- SmRh₂InBi in I4mm: PET-OMat-S (machine-learned potential) (remark: without LO-TO splitting) top zone-centre optical mode 219 cm⁻¹
- LaMn2F8 in I-42m: PBE+U lattice parameter along the a axis 5.079 Å, cell length c 11.91 Å
- LiGaS₂ in R3̄m: PBEsol volume per atom 16.1 Å3/atom; vs experiment: LiGaS2 (Pna21): volume 19.90 Å³/atom (diffraction)
- HfZr₃Cu₂ in P2/m, [001]–[010] shear strain: +1.5%: PBE average nearest-neighbor distance 2.838 Å, shortest bond length from Cu to its first coordination sphere 2.824 Å, longest Cu–neighbour distance in the first coordination sphere 3.243 Å
- Ga₅AlN₆ in P31m, biaxially strained by +4.5% in the (0001) plane: LDA calculated energy gap 1.72 eV
- Mg₂Gd₂AlSi₄ in Cmce: PBE+U lattice parameter along the a axis 5.832 Å, unit cell dimension b 15.58 Å, cell length c 7.793 Å
- Ti₂CO₂ in I4̄m2, 12 GPa: MACE-MPA-0 (machine-learned potential) volume per atom 11.4 Å3/atom
- AuPdNi₂ in I4̄m2: EAM (force field) compression modulus 143 GPa
- TiHf3C3N in R3m, -1% biaxial strain in the (0001) plane: PBE volume per atom 11.6 Å3/atom
- Ga₅AlP₂As₄ in R3, 6 GPa: PBEsol volume per atom 20.4 Å3/atom
- Cu3Au-type Pt₃Mn: PBEsol volume per atom 14.5 Å3/atom; vs experiment: volume 14.80 Å³/atom (diffraction)
- WTe₂, isolated sheet, +1.6% in-plane uniaxial strain perpendicular to the shortest lattice vector, other dimensions fixed: r²SCAN+rVV10 energy relative to the unstrained structure 2.660 meV atom⁻¹, uniaxial membrane stress (negative in compression) 1.477 N/m
- TiMo₂CrB₄ in Amm2, biaxially strained by -1% in the (100) plane: PET-OMat-S (machine-learned potential) energy relative to the unstrained structure 3.343 meV atom⁻¹, average in-plane stress (σxx + σyy)/2 (tensile > 0) -5.580 GPa
- alpha-MgSO₄: PBEsol lowest optical phonon frequency at Γ (imaginary shown as negative) 148.0 cm⁻¹, mean high-frequency relative permittivity 2.606, direction-averaged n(0) 1.614; vs experiment: refractive index 1.56 (orthorhombic, at 589 nm, single value)
- Pb₂In₂O₅ in Ima2: r²SCAN volume per atom 16.3 Å3/atom
- La₂YAlO₆ in P3m1: PBEsol D_calc 6.004 g cm⁻³, average nearest-neighbor distance 2.211 Å, lattice parameter along the a axis 3.718 Å, cell length c 11.31 Å, average distance from the Al site to its 4 nearest neighbors 2.071 Å
- Ga₃AlO₆ in Cm, under uniaxial strain of +1% in the [010] direction: PBEsol energy relative to the unstrained structure 0.820 meV atom⁻¹, uniaxial tensile stress (negative in compression) 2.779 GPa
- PbSiC₂ in P3m1: PET-MAD-S 1.6 (machine-learned potential) E_form 0.84 eV per atom
- W₄Se₅Te₃ in Cm: SevenNet-0+D3(BJ) (machine-learned potential) lowest optical phonon frequency at Γ (imaginary shown as negative) 14.01 cm⁻¹
- GaI in C2/m: rev-vdW-DF2 volume per atom 34.0 Å3/atom
- GaAl₃N₄ in Cm: PBEsol CBM effective mass 0.27 m₀
- SrZn₂As₂ in P4/nmm: PBEsol average DOS within approximately ±0.2 eV of the Fermi level 0.256 states/eV per atom
- Ba2AlNbO6 in P4/mmm, on the lattice of Ba2FeNbO6: PET-OMat-S (machine-learned potential) elastic stiffness coefficient c44 104.3 GPa
- HgZnSe2 in P3m1, P3m1 order with 38% unlike pairs: HSE06 (remark: doubtful: it includes the strain energy of another functional's geometry) energy relative to the P3m1 ordering with 25% unlike pairs 0.367 meV atom⁻¹
- Mn₃Ga in Pm3̄n, under uniaxial strain of -0.5% in the [111] direction: PET-OMat-S (machine-learned potential) energy relative to the unstrained structure 0.229 meV atom⁻¹, uniaxial tensile stress (negative in compression) -1.228 GPa
- WVO₄ in Cmmm: r²SCAN magnetic moment per atom 0.37 μB per atom
- TiMoTe₄, isolated sheet: HSE06 (remark: doubtful: this k-mesh is coarse for a metal) workfunction 4.82 eV
- Ag2CoAl in P4/mmm, at 4 GPa: EAM (force field) lowest optical phonon frequency at Γ (imaginary shown as negative) 118.9 cm⁻¹
- ZnIn in Pmma, in the MgZn lattice: PBEsol (remark: doubtful) mean Fermi speed 13.32 10⁵ m/s
- B₂NP in Amm2, 3 GPa: GFN1-xTB (tight binding) (remark: doubtful) hole effective mass (harmonic mean over directions) 0.550 m₀
- LaTaO₄ in P2₁: LDA (remark: doubtful: it includes the strain energy of another functional's geometry) E_form -3.55 eV per atom
- Fe7W in Im-3m: EAM (force field) isotropic shear modulus μ (Hill approximation) 93.14 GPa, Young's modulus (Voigt–Reuss–Hill average) 242.7 GPa, elastic stiffness coefficient c11 280.3 GPa, elastic stiffness coefficient c12 167.4 GPa, elastic stiffness coefficient c44 130.2 GPa, Hill-averaged Poisson ratio 0.303